DFT (r2SCAN) gives Zn3AuGaS5 (#1) a density of 5.08 g/cm³, an energy above competing phases of 59 meV/atom and a cohesive energy of 3.29 eV/atom.
DFT (r2SCAN) predicts that Dy2Cd3 (#63) has a shear modulus of 30 GPa and a Young's modulus of 76 GPa.
r2SCAN+rVV10 predicts that the Bi2WO6(20-1) surface (#12) has a semilocal electron affinity of 4.64 eV and a semilocal ionisation energy of 6.99 eV.
DFT (r2SCAN) gives the K2C2(112) surface (#142) a surface energy of 0.21 J/m².
DFT (r2SCAN) gives BiCuTe2 (#62) a volume of 30.4 Å³ per atom.
DFT (r2SCAN) gives LiSc(SeO4)2 (I-4) a binding energy of a hydrogen-like donor of 105.21 meV, an orbital radius of a hydrogen-like donor of 4.1 Å and a static permittivity that screens a point charge of 18.0.
r2SCAN+rVV10 gives Co2Al3 (#139) (remark: the magnetic order is undecided) a largest atomic moment of 0.84 μB, a magnetisation of 0.00 T, a size of the spin polarisation at Fermi level of 0.00 % and a lead of parallel spins over the best other order of -1 meV per magnetic atom.
DFT (r2SCAN) predicts that Ac5C2Br9 (#2) has a density of 6.30 g/cm³, an energy above competing phases of -22 meV/atom and a cohesive energy of 4.72 eV/atom.
hybrid DFT (HSE06) gives SrGaN (#129) a density of 5.07 g/cm³ and an energy above competing phases of 39 meV/atom.
DFT (r2SCAN) gives Mg2Cu3Zn (#166) a shear modulus of 44 GPa and a Young's modulus of 116 GPa.
the study of doping limits (r2SCAN, against HSE06's band edges) predicts that Be2GeSiP4 (I-4) has a n-type doping limit below the conduction-band bottom of -0.36 eV, a p-type doping limit above the valence-band top of -0.08 eV and a higher doping limit of -0.08 eV.
r2SCAN+U ΔSCF, scaled to measurement gives Ba2MgO3 (#15) an estimated energy of Ce³⁺'s lowest 4f-5d absorption of 3.04 eV.
DFT (r2SCAN) predicts that a neutral Sn vacancy in YPt2Sn (#194) has a change of the net moment by a vacancy of 0.00 μB.
hybrid DFT (HSE06) predicts that Ge2Te3 (P-3) has a calculated least direct gap of 1.99 eV and a calculated band gap with spin-orbit coupling of 1.87 eV.
r2SCAN+rVV10 predicts that Y3ZnC3 (#51) has a density of 4.93 g/cm³, an energy above competing phases of 28 meV/atom, a cohesive energy of 5.86 eV/atom and a states at Fermi level of 0.27 per eV per atom.
DFT (r2SCAN) predicts that the (001) surface of CaBi2O4 (C2/m) has a surface energy of 0.26 J/m².
the study of a defect (r2SCAN, against HSE06's band edges) predicts that Mg in an interstitial position in LaTa7O19 (#188) has a defect's formation energy in mid-gap, under the growth that favours it of -1.97 eV and an interstitial's formation energy in mid-gap, from its element of -4.00 eV.
hybrid DFT (HSE06) predicts that LiLaSe2 (#14) has a calculated least direct gap of 2.52 eV and a calculated band gap with spin-orbit coupling of 2.16 eV.
DFT (r2SCAN) predicts that Ag3SbS3 (P212121) has a density of 5.41 g/cm³, an energy above competing phases of 15 meV/atom and a cohesive energy of 3.06 eV/atom. Experiment gives Ag3SbS3 (pyrargyrite, R3c) a density of 5.8 g/cm³.
DFT (r2SCAN) predicts that the Sc6Ni5Ru(132) surface (#65) (non-spin-polarized) has a work function of 3.76 eV.
DFT (r2SCAN) predicts that Ga in dilute solid solution in Co6GeB2 (#71) has a heat of solution of Ga of -0.31 eV, a heat of solution of Ga at saturation of 0.07 eV and a change of volume by one atom of Ga of 0.2 Å³.
HSEsol gives Hg3Cd8GeS12 (P1) a calculated band gap of 1.15 eV.
DFT (r2SCAN) gives SnS (#62) (temperature: 300, carriers: holes, doping: 19) a share of polar phonons in the pure crystal's scattering of holes at 300 K of 89 %, a rate at which polar phonons scatter holes in the pure crystal at 300 K of 39.8 per ps, a holes' deformation potential of 5.7 eV and an electronic permittivity, as AMSET was given it of 12.4.
r2SCAN+rVV10 predicts that T′-La2CuO4 has a volume of 14.2 Å³ per atom. When La2CuO4 (Cmce) is measured, the volume is 13.58 Å³/atom (diffraction).